{"formula": "tetragonal TaMoC2", "sg": "P4/mmm, #123", "xc": "PET-MAD-S 1.6 (machine-learned potential)", "remark": "without LO-TO splitting", "highest zone-center phonon frequency [cm⁻¹]": 525}
{"formula": "tetragonal Li2TaNbO6", "sg": "P4/m, #83", "xc": "DFT (PBE)", "remark": "without LO-TO splitting", "highest zone-center phonon frequency [cm⁻¹]": 855}
{"formula": "trigonal Sc2BN3", "sg": "P-3m1, #164", "xc": "DFT (PBE)", "remark": "without LO-TO splitting", "highest zone-center phonon frequency [cm⁻¹]": 733}
{"formula": "rock-salt ScP", "xc": "DFT (LDA)", "remark": "without LO-TO splitting", "highest zone-center phonon frequency [cm⁻¹]": 332}
{"formula": "TiVGeSi3", "sg": "C2", "xc": "SevenNet-l3i5 (machine-learned potential)", "remark": "without LO-TO splitting", "highest zone-center phonon frequency [cm⁻¹]": 426}
{"formula": "cubic MnPb", "sg": "Pm-3m, #221", "xc": "DFT (PBEsol)", "remark": "without LO-TO splitting", "highest zone-center phonon frequency [cm⁻¹]": 124}
{"formula": "rhombohedral In4P2AsN", "sg": "R3m, #160", "xc": "SevenNet-l3i5 (machine-learned potential)", "remark": "without LO-TO splitting", "highest zone-center phonon frequency [cm⁻¹]": 448}
{"formula": "orthorhombic YHf2Zr", "sg": "Pmm2, #25", "case": "[001] axis strained uniaxially by +2.4%", "xc": "DFT (r2SCAN)", "remark": "without LO-TO splitting", "highest zone-center phonon frequency [cm⁻¹]": 167}
{"formula": "rock-salt ZrN", "sg": "Fm-3m", "xc": "DFT (LDA)", "remark": "without LO-TO splitting", "highest zone-center phonon frequency [cm⁻¹]": 515}
{"formula": "rhombohedral Pb3Ge2Te5", "sg": "R-3m, #166", "xc": "PET-OMat-S (machine-learned potential)", "remark": "without LO-TO splitting", "highest zone-center phonon frequency [cm⁻¹]": 155}
{"formula": "Al2SbAs", "sg": "P-4m2", "xc": "SevenNet-l3i5 (machine-learned potential)", "remark": "without LO-TO splitting", "highest zone-center phonon frequency [cm⁻¹]": 330}
{"formula": "MoSSe", "sg": "P-6m2", "case": "+1.5% biaxial strain in the (0001) plane", "xc": "DFT (LDA)", "remark": "without LO-TO splitting", "highest zone-center phonon frequency [cm⁻¹]": 455, "experimental value": "MoSSe (P3m1): highest zone-centre phonon 442 cm⁻¹ (film, 1 layer, 10 K, Raman)"}
{"formula": "rhombohedral YLuO3", "sg": "R32, #155", "xc": "MACE-MPA-0+D3(BJ) (machine-learned potential)", "remark": "without LO-TO splitting", "highest zone-center phonon frequency [cm⁻¹]": 588}
{"formula": "MoSe2", "case": "atomically thin sheet, uniaxial strain of +1% in the sheet plane, transverse to the shortest primitive vector", "xc": "DFT (PBEsol)", "remark": "without LO-TO splitting", "highest zone-center phonon frequency [cm⁻¹]": 355}
{"formula": "tetragonal LaRuSi", "sg": "P4/nmm, #129", "case": "ε_biax = -3% in the (001) plane", "xc": "SevenNet-0 (machine-learned potential)", "remark": "without LO-TO splitting", "highest zone-center phonon frequency [cm⁻¹]": 321}
{"formula": "HfO2", "sg": "P42/nmc", "xc": "PET-OMAD-S (machine-learned potential)", "remark": "without LO-TO splitting", "highest zone-center phonon frequency [cm⁻¹]": 654, "experimental value": "HfO2 (P21/c): highest zone-centre phonon 773 cm⁻¹ (Raman scattering)"}
{"formula": "orthorhombic TiTaNb2Rh4", "sg": "Amm2, #38", "xc": "PET-OMat-S (machine-learned potential)", "remark": "without LO-TO splitting", "highest zone-center phonon frequency [cm⁻¹]": 249}
{"formula": "matlockite-type CaHBr", "xc": "PBE+D3(BJ)", "remark": "without LO-TO splitting", "highest zone-center phonon frequency [cm⁻¹]": 1022}
{"formula": "InTe", "sg": "R3m", "xc": "DFT (LDA)", "remark": "without LO-TO splitting", "highest zone-center phonon frequency [cm⁻¹]": 208}
{"formula": "trigonal ZrTaNb4N6", "sg": "P3m1, #156", "xc": "MACE-MPA-0 (machine-learned potential)", "remark": "without LO-TO splitting", "highest zone-center phonon frequency [cm⁻¹]": 552}
{"formula": "orthorhombic TiW2VSi4", "sg": "Pmm2, #25", "xc": "PET-MAD-S 1.6 (machine-learned potential)", "remark": "doubtful: it relaxed to a cell whose proportions differ from the given one's by over 8%; without LO-TO splitting", "highest zone-center phonon frequency [cm⁻¹]": 460}
{"formula": "WC-type WN", "xc": "DFT (LDA)", "remark": "without LO-TO splitting", "highest zone-center phonon frequency [cm⁻¹]": 506}
{"formula": "monoclinic ScGa2AlN4", "sg": "Pm, #6", "xc": "PET-OMAD-S (machine-learned potential)", "remark": "without LO-TO splitting", "highest zone-center phonon frequency [cm⁻¹]": 730}
{"formula": "2H-WSe2", "sg": "P63/mmc, #194", "xc": "DFT (LDA)", "remark": "without LO-TO splitting", "highest zone-center phonon frequency [cm⁻¹]": 307, "experimental value": "highest zone-centre phonon 310 cm⁻¹ (resonant Raman scattering)"}